Computed values

compound & space group & case & functional & remark & result & measured \\
\hline
ordered CdSe0.25Te0.75 & R3m, no. 160 & - & mBJ & - & calculated band gap 1.5 eV & - \\
PtNiGeSi & Pmn21, no. 31 & - & DFT (LDA) & - & density of states within about 0.2 eV of the Fermi level 0.283 states/eV per atom & - \\
ordered Ba0.5Sr0.5Fe2Se3 & Amm2, no. 38 & FM ordering & DFT-r2SCAN & - & net moment 1.2 μB/atom & - \\
CoNi2WO6 & R3, no. 146 & - & SevenNet-l3i5 (machine-learned potential) & - & elastic constant C44 52.19 GPa & - \\
ordered Cd0.8Zn0.2O & R-3m, no. 166 & +1.6% biaxial strain parallel to (0001) & DFT-PBE & doubtful & density of states within about 0.2 eV of the Fermi level 0.029 states/eV per atom & - \\
Ga2NP & P3m1, no. 156 & lattice fixed to that of Al2NP & DFT-PBEsol & - & lowest optical phonon at the zone centre (negative if imaginary) 83.31 cm⁻¹ & - \\
Sr2FeNiO6 & P4/mmm, no. 123 & shear strain of +3.38% between the [001] and [100] directions & AM05 & doubtful & net moment 0.4 μB/atom & unstrained SrFe0.5Ni0.5O3 (alloy, Pm-3m): saturation moment per atom = 0.36 μB (5 K, SQUID magnetometry) \\
Zn3SSe2 & P3m1 & -0.5% uniaxial strain along [1-100] & DFT-PBEsol & - & hole mass (harmonic mean over directions) 0.259 m_e; energy relative to the unstrained cell 0.168 meV/atom; uniaxial stress, positive in tension -0.416 GPa & - \\
NaLuTi2O6 & Amm2, no. 38 & 5 GPa & AM05 & doubtful: the k-points may have missed a band edge, or a crossing of bands & mean electron mass 1.53 m_e & - \\
Li3Au & Fm-3m & - & MS2 & - & calculated band gap 0.0 eV & - \\
In2GaSb3 & P-3m1, no. 164 & - & MACE-MPA-0 (machine-learned potential) & - & elastic constant C44 32.63 GPa & - \\
anatase TiO2 & I41/amd & -2% biaxial strain in the (110) plane & Buckingham (force field) & - & volume 11 Å³/atom & unstrained TiO2 (I41/amd): volume = 11.36 Å³/atom (diffraction) \\
Ru2Cl3Br3 & Amm2 & - & rev-vdW-DF2 & - & longest distance from Ru to its first shell of neighbours 2.488 Å & - \\
AgCu2Ti2 & R3m, no. 160 & - & EAM (force field) & without LO-TO splitting & top optical phonon 269 cm-1 & - \\
Co2PdPtCu4 & P4mm, no. 99 & 5 GPa & DFT-PBE & - & density of states within about 0.2 eV of the Fermi level 0.720 states/eV per atom; spin polarisation near the Fermi level -49.29 %; largest spin moment on one atom 1.741 μB & - \\
ZrGeSi2O8 & P3 & - & DFT-PBE & - & mean electron mass 0.72 m_e & - \\
AuAlO3 & C2/c, no. 15 & - & DFT-PBE & - & volume 12 Å³/atom & - \\
tin(IV) selenide & - & isolated sheet & DFT-PBEsol & - & calculated smallest direct gap 1.092 eV & - \\
GaSe & P63/mmc & - & DFT (LDA) & - & volume 20 Å³/atom & GaSe (P-6m2): volume = 24.14 Å³/atom (diffraction) \\
Cd3SeTe2 & C222, no. 21 & - & bond-order (force field) & doubtful: it relaxed to a cell whose proportions differ from the given one's by over 8% & volume 28 Å³/atom & - \\
Cu6GaPb & Pmm2, no. 25 & -2% strain applied along the [100] axis & PW91 & - & density of states within about 0.2 eV of the Fermi level 0.289 states/eV per atom & - \\
Ba2TiRuO6 & P4/mmm, no. 123 & - & DFT-r2SCAN & - & net moment 0.2 μB/atom & - \\
ordered Sn1.5Ge1.5As4 & R-3m, no. 166 & - & DFT-PBEsol & - & calculated band gap 0.0 eV & - \\
CaCl2-type calcium dibromide & Pnnm, no. 58 & - & DFT-PBE & - & volume 34 Å³/atom & volume = 32.74 Å³/atom (diffraction) \\